Calculated properties

rutile SnO2 (space group P42/mnm), +3.6% shear strain between [001] and [110] / r2SCAN meta-GGA (remark: without LO-TO splitting) / top zone-centre optical mode 764 cm-1; vs measured: unstrained SnO2 (rutile, P42/mnm): highest zone-centre phonon = 779.5 cm⁻¹ (powder, 80 K, Raman spectroscopy)
LaYBi2 (space group R-3m), +0.5% biaxial strain in the (10-10) plane / GGA-PBEsol (remark: without LO-TO splitting) / top zone-centre optical mode 156 cm-1
AgInS2O8 (space group C2/m) / SevenNet-0 (machine-learned potential) (remark: without LO-TO splitting) / top zone-centre optical mode 1172 cm-1
LaPdSn (space group P-62m), +4.5% uniaxial strain along [11-20], other dimensions held / CHGNet 0.3.0 (machine-learned potential) (remark: without LO-TO splitting) / top zone-centre optical mode 97 cm-1
Cd2HgS3 (space group P-4m2) / GGA-PBEsol (remark: without LO-TO splitting) / top zone-centre optical mode 284 cm-1
Hf2Mo2CN2 (space group Imm2) / PET-OMat-S (machine-learned potential) (remark: without LO-TO splitting) / top zone-centre optical mode 629 cm-1
CuYSn (space group P63mc) / PET-OMAD-S (machine-learned potential) (remark: without LO-TO splitting) / top zone-centre optical mode 191 cm-1
BeCdSi2As4 (space group I-4), -0.75% uniaxial strain along [001] / PET-OMAD-S (machine-learned potential) (remark: without LO-TO splitting) / top zone-centre optical mode 489 cm-1
ZrHf2Mo (space group P4/mmm) / GGA-PBEsol (remark: without LO-TO splitting) / top zone-centre optical mode 172 cm-1
KCs4CuO2Se (space group P4/mmm) / MACE-MPA-0 (machine-learned potential) (remark: without LO-TO splitting) / top zone-centre optical mode 609 cm-1
TiNbGe (space group I4/mmm) / GGA-PBEsol (remark: without LO-TO splitting) / top zone-centre optical mode 311 cm-1
RbAg2RhF6 (space group R-3) / GGA-PBEsol (remark: without LO-TO splitting) / top zone-centre optical mode 501 cm-1
CsAlSe3 (space group Cc), +1.6% biaxial strain in the (001) plane / B3LYP (remark: without LO-TO splitting) / top zone-centre optical mode 391 cm-1
IrRhZnSi (space group F-43m) / PET-MAD-S 1.6 (machine-learned potential) (remark: without LO-TO splitting) / top zone-centre optical mode 262 cm-1
SbBPAs (space group Pmm2) / GGA-PBEsol (remark: without LO-TO splitting) / top zone-centre optical mode 800 cm-1
AgBS2 (space group C2/c), (001)-plane biaxial strain: -1% / r2SCAN+D3(BJ) (remark: doubtful: it relaxed to a cell whose proportions differ from the given one's by over 8%; without LO-TO splitting) / top zone-centre optical mode 806 cm-1